Computed values

* vacancy-ordered double perovskite Cs2TeCl6 (space group Fm-3m): r²SCAN+rVV10 volume 31.0 Å³ per atom; vs lab value: volume 31.69 Å³/atom (diffraction)
* Pd on Pd(100), at 325 K and 0.001 ML/s: VASP (PBE) terrace barrier 0.737 eV, descent barrier 0.901 eV, log10 of the islands per cm² 12.75, seed left bare at 1 ML 31.0 %, atoms swapped into the seed 0.0 %
* MgH<sub>2</sub>F<sub>4</sub> (space group Pnnm, orthorhombic): r²SCAN+rVV10 formation energy -2.60 eV per atom
* NpO<sub>3</sub> (space group P4/mmm, tetragonal): r2SCAN meta-GGA magnetic moment 0.00 μB per atom